With GGA-PBEsol, we obtain for hexagonal AlCr₄N₃ [P6₃/mmc] an E_f of -0.47 eV per atom.
With MACE-MPA-0+D3(BJ) (machine-learned potential), we obtain for tetragonal LuO₄Ta [I-4m2] a lowest optical phonon frequency at Γ (imaginary shown as negative) of 67.55 cm-1.
Calculations on orthorhombic CN₃Zr₄ [Cmmm] with SevenNet-0 (machine-learned potential) yield an E_f of -1.54 eV per atom.
With PET-OMat-S (machine-learned potential), we obtain for rhombohedral C₂GeSi [R3m] (remark: without LO-TO splitting) a highest optical phonon frequency at Γ of 786 cm-1.
Calculations on cubic Ge₄Pb₃Sn [P-43m] with MACE-MPA-0 (machine-learned potential) yield a polycrystalline longitudinal elastic wave velocity v_l of 2.678 km s⁻¹, an aggregate shear-wave velocity V_S of 1.363 km s⁻¹ and a Debye temperature from elastic wave velocities of 144.3 K.
With PET-MAD-S 1.6 (machine-learned potential), we obtain for orthorhombic Al₄TiW [Amm2] an E_f of -0.27 eV per atom.
With GGA-PBE, we obtain for stishovite (O₂Si) [P4₂/mnm] a volume of 8.0 Å3/atom. Experiment gives it a volume of 7.75 Å³/atom (diffraction).
With SevenNet-0 (machine-learned potential), we obtain for TlScS2 [P63/mmc] a C44 of 11.63 GPa, a VRH Poisson's ratio of 0.320, a polycrystalline longitudinal elastic wave velocity v_l of 3.425 km s⁻¹, an aggregate shear-wave velocity V_S of 1.761 km s⁻¹ and a Debye temperature from elastic wave velocities of 205.1 K.
With GGA-PBEsol, we obtain for HfMoN2 [P-6] (remark: doubtful: it includes the strain energy of another functional's geometry) an E_f of -1.28 eV per atom.
Calculations on Ge3SiO8 [Cmmm] (+1.5% biaxial strain in the (100) plane, other dimensions held) with rigid-ion Morse (force field) yield an energy relative to the unstrained structure of 8.904 meV per atom and an average in-plane normal stress (+ tensile, − compressive) of 10.02 GPa.
Calculations on a two-dimensional structure of Bi₂MnSe₄ with r²SCAN yield a lowest optical phonon frequency at Γ (imaginary shown as negative) of 28.12 cm-1.
Calculations on trigonal C₂SiZr [P3m1] (uniaxial [1-100] strain of +3%) with HSE06@PBE yield a theoretical direct band gap of 1.439 eV.
Calculations on a sheet of Sn4S3Se (+0.75% biaxial strain in its plane) with GGA-PBEsol yield an energy relative to the unstrained structure of 0.770 meV per atom and a mean normal membrane stress (tension positive) of 0.806 N/m.
Calculations on rhombohedral C₄Ge₃Sn [R-3m] with GGA-PBE yield a ρ_calc of 5.794 g/cm3, a mean distance to the closest neighbouring atom of 1.815 Å, a lattice parameter along the a axis of 6.684 Å and a lattice constant c of 17.09 Å.
Calculations on PdNi2 [Immm] (spins alternating (110) planes) with GGA-PBEsol (remark: doubtful: it includes the strain energy of another functional's geometry) yield a total energy relative to the FM-initialised calculation of 66.73 meV per Ni atom.
Calculations on tetragonal AlGeO₈SiTa [I-4m2] (ε_biax = +1% in the (001) plane) with r²SCAN yield a lattice parameter along the a axis of 6.319 Å, a lattice constant c of 6.125 Å, a ρ_calc of 5.929 g/cm3, a mean distance to the closest neighbouring atom of 1.733 Å, a shortest Ge–neighbor distance in the first coordination shell of 1.759 Å and a longest Ge bond length in the first coordination shell of 1.759 Å.
With GGA-PBE, we obtain for trigonal Ge₉Si₆Sn [P3m1] an E_f of 0.06 eV per atom.
Calculations on rhombohedral AlO₃Sc [R3] (62% unlike-species pairs, R3 ordering) with GGA-PBEsol yield a ΔE relative to the R32 ordered structure (75% unlike pairs) of -3.514 meV per atom.
Calculations on AgCl₆Cs₂In double perovskite with GGA-PBEsol yield a lattice parameter along the a axis of 10.37 Å, a ρ_calc of 4.172 g/cm3 and a mean distance to the closest neighbouring atom of 2.770 Å. When it is measured, a = 10.47 Å (cubic double perovskite (elpasolite), 300 K, powder XRD).
Calculations on monoclinic GeN₈Si₄Sn [Pm] with PET-MAD-S 1.6 (machine-learned potential) yield a volume of 11.7 Å3/atom.
With GGA-PBE, we obtain for hexagonal Cu₂Nb [P6₄22] (under 1.5 GPa pressure) a volume of 14.2 Å3/atom.
With GGA-PBEsol, we obtain for orthorhombic RuS₄Ti [Cmmm] (under 5 GPa pressure) a longest Ru bond length in the first coordination shell of 2.311 Å and a volume strain ε_V of -3.835 %.
With Tersoff (force field), we obtain for cubic OZn [F-43m] (ε_biax = -0.5% in the (111) plane) an energy relative to the unstrained structure of 0.408 meV per atom and an average in-plane normal stress (+ tensile, − compressive) of -1.113 GPa.
With GGA-PBEsol, we obtain for orthorhombic FeNi₆V [Cmmm] a ρ_calc of 8.898 g/cm3, a mean distance to the closest neighbouring atom of 2.462 Å, a lattice parameter along the a axis of 6.996 Å, a unit-cell edge length b of 14.00 Å, a lattice constant c of 3.497 Å and an average distance from the V site to its 12 nearest neighbors of 2.468 Å.